Computed values

| Compound | Symmetry | Case | Functional | Remark | Result | experimental value |
|---|---|---|---|---|---|---|
| SrLi2O2 | I41/amd | - | HSE06+BSE | - | binding energy of the lowest zero-momentum exciton 0.676 eV; first bright exciton energy E$_X$ 4.132 eV; n(589 nm) with excitonic effects 1.930 | - |
| orthorhombic ScTaO$_4$ | Pnc2 | - | HSE06+BSE | - | binding energy of the lowest zero-momentum exciton 0.490 eV; n(589 nm) with excitonic effects 2.295 | - |
| tetragonal GaHCl | I4/mmm | - | HSE06+BSE | - | binding energy of the lowest zero-momentum exciton 0.769 eV; first bright exciton energy E$_X$ 3.221 eV; n(589 nm) with excitonic effects 2.243 | - |
| rhombohedral BaB$_2$GeO$_6$ | R$\bar{3}$ | uniaxial [0001] strain of +1.5%, laterally clamped | HSE06+BSE | - | binding energy of the lowest zero-momentum exciton 1.088 eV; first bright exciton energy E$_X$ 5.620 eV; n(589 nm) with excitonic effects 1.858 | - |
| Rb2TiF6 | Fm-3m | on the lattice of Cs2TiF6 | HSE06+BSE | - | binding energy of the lowest zero-momentum exciton 4.297 eV; first bright exciton energy E$_X$ 3.525 eV; R(589 nm) 3.833 %; refractive index at a wavelength of 589 nm 1.487 | - |
| monoclinic MgLa$_2$ZrO$_6$ | C2/m | - | HSE06+BSE | doubtful | binding energy of the lowest zero-momentum exciton 0.625 eV; first bright exciton energy E$_X$ 5.284 eV; n(589 nm) with excitonic effects 2.187 | - |
| tetragonal Rb$_2$MgGeO$_4$ | I$\bar{4}$ | - | HSE06+BSE | - | binding energy of the lowest zero-momentum exciton 0.722 eV; n(589 nm) with excitonic effects 1.774 | - |
| calcite LuBO$_3$ | - | - | HSE06+BSE | doubtful | binding energy of the lowest zero-momentum exciton 1.233 eV; first bright exciton energy E$_X$ 6.148 eV; n(589 nm) with excitonic effects 1.882 | - |
| ilmenite-type MgTiO$_3$ | - | - | HSE06+BSE | - | binding energy of the lowest zero-momentum exciton 0.955 eV; first bright exciton energy E$_X$ 4.374 eV; n(589 nm) with excitonic effects 2.227 | refractive index = 2.19 (geikielite (hexagonal), mean index) |
| monoclinic ordered Si$_{0.5}$Ge$_{0.5}$O$_2$ | Cc | (001) in-plane biaxial strain of +0.8% | HSE06+BSE | - | binding energy of the lowest zero-momentum exciton 1.390 eV; n(589 nm) with excitonic effects 1.613 | - |
| tetragonal NaMgBN$_2$ | I$\bar{4}$m2 | -0.75% [001] uniaxial strain | HSE06+BSE | - | binding energy of the lowest zero-momentum exciton 1.162 eV; first bright exciton energy E$_X$ 3.394 eV; n(589 nm) with excitonic effects 1.893 | - |
| monoclinic KAsF$_4$ | C2 | (001) in-plane biaxial strain of +0.75% | G0W0+BSE | - | binding energy of the lowest zero-momentum exciton 2.253 eV; first bright exciton energy E$_X$ 6.304 eV; n(589 nm) with excitonic effects 1.503 | - |
| Sr2ZrTiO6 | C2/m | - | HSE06+BSE | - | binding energy of the lowest zero-momentum exciton 0.654 eV; n(589 nm) with excitonic effects 2.289 | - |
| orthorhombic LiAgInCl$_3$ | Imm2 | - | HSE06+BSE | - | binding energy of the lowest zero-momentum exciton 0.673 eV; n(589 nm) with excitonic effects 2.299 | - |
| LaBr2Cl | Cmcm | - | G0W0+BSE | doubtful | binding energy of the lowest zero-momentum exciton 0.884 eV; first bright exciton energy E$_X$ 5.040 eV; n(589 nm) with excitonic effects 1.924 | - |
| trigonal Li$_2$ZrF$_6$ | - | - | HSE06+BSE | - | binding energy of the lowest zero-momentum exciton 3.248 eV; first bright exciton energy E$_X$ 6.438 eV; n(589 nm) with excitonic effects 1.597 | - |
| Li2O | Fm-3m | - | HSE06+BSE | - | binding energy of the lowest zero-momentum exciton 0.968 eV; first bright exciton energy E$_X$ 6.145 eV; n(589 nm) with excitonic effects 1.825 | refractive index = 1.644 (antifluorite (C1), at 589 nm) |
| tetragonal ordered Hf$_{0.5}$Zr$_{0.5}$O$_2$ | P$\bar{4}$m2 | applied [001]–[110] shear of +1.5% | HSE06+BSE | - | binding energy of the lowest zero-momentum exciton 0.443 eV; first bright exciton energy E$_X$ 5.627 eV; n(589 nm) with excitonic effects 2.307 | - |
| Li2ScAlO4 | I-42m | - | G0W0+BSE | - | binding energy of the lowest zero-momentum exciton 1.277 eV; first bright exciton energy E$_X$ 5.910 eV; n(589 nm) with excitonic effects 1.895 | - |
| antifluorite Rb2Te | Fm-3m | - | HSE06+BSE | - | binding energy of the lowest zero-momentum exciton 0.562 eV; first bright exciton energy E$_X$ 2.295 eV | - |
| PbSi4O9 | C2 | - | HSE06+BSE | - | binding energy of the lowest zero-momentum exciton 0.857 eV; n(589 nm) with excitonic effects 1.881 | - |
| orthorhombic GaNbO$_4$ | Cmcm | - | HSE06+BSE | - | binding energy of the lowest zero-momentum exciton 0.904 eV; first bright exciton energy E$_X$ 4.826 eV; n(589 nm) with excitonic effects 2.075 | - |
| Cs3F2Br | P-3m1 | -4.5% biaxial strain in the (10-10) plane, other dimensions held | HSE06+BSE | - | binding energy of the lowest zero-momentum exciton 0.781 eV; first bright exciton energy E$_X$ 4.962 eV; n(589 nm) with excitonic effects 1.742 | - |
| tetragonal Cs$_3$RbN$_6$Br$_2$ | P4 | at the lattice parameters of Cs$_3$RbN$_6$I$_2$ | HSE06+BSE | - | binding energy of the lowest zero-momentum exciton 2.461 eV | - |
| tetragonal HfZr$_2$TiO$_8$ | I$\bar{4}$2m | (001) in-plane biaxial strain of -1% | G0W0+BSE | - | binding energy of the lowest zero-momentum exciton 0.675 eV; first bright exciton energy E$_X$ 5.270 eV; n(589 nm) with excitonic effects 2.268 | - |
| orthorhombic Cs$_3$RbC$_4$N$_4$ | Fmm2 | - | HSE06+BSE | - | binding energy of the lowest zero-momentum exciton 2.987 eV; first bright exciton energy E$_X$ 3.812 eV; n(589 nm) with excitonic effects 1.582 | - |
| trigonal Y$_2$CN$_2$O$_2$ | P$\bar{3}$m1 | applied [11$\bar{2}$0]–[1$\bar{1}$00] shear of +2.25% | HSE06+BSE | - | binding energy of the lowest zero-momentum exciton 0.691 eV; n(589 nm) with excitonic effects 2.043 | - |
| triclinic CuAgAl$_2$C$_2$O$_2$Cl$_8$ | P1 | -0.75% [010] uniaxial strain | HSE06+BSE | - | binding energy of the lowest zero-momentum exciton 3.071 eV; first bright exciton energy E$_X$ 3.632 eV | - |
| trigonal LaPtBiO$_6$ | P312 | - | G0W0+BSE | doubtful | binding energy of the lowest zero-momentum exciton 0.728 eV; first bright exciton energy E$_X$ 2.910 eV; n(589 nm) with excitonic effects 2.482 | - |
| BaSrCaF6 | Imm2 | - | HSE06+BSE | - | binding energy of the lowest zero-momentum exciton 1.288 eV; first bright exciton energy E$_X$ 7.595 eV; n(589 nm) with excitonic effects 1.574 | BaSrCaF6 (alloy, Fm-3m): refractive index = 1.4527 (at 633 nm, prism refractometer) |
| BaYF5 | P4/mmm | -2.25% biaxial strain in the (001) plane | HSE06+BSE | - | binding energy of the lowest zero-momentum exciton 1.194 eV; n(589 nm) with excitonic effects 1.691 | - |
| KNa3S2 | P-4m2 | - | HSE06+BSE | - | binding energy of the lowest zero-momentum exciton 0.570 eV; first bright exciton energy E$_X$ 2.850 eV; n(589 nm) with excitonic effects 2.266 | - |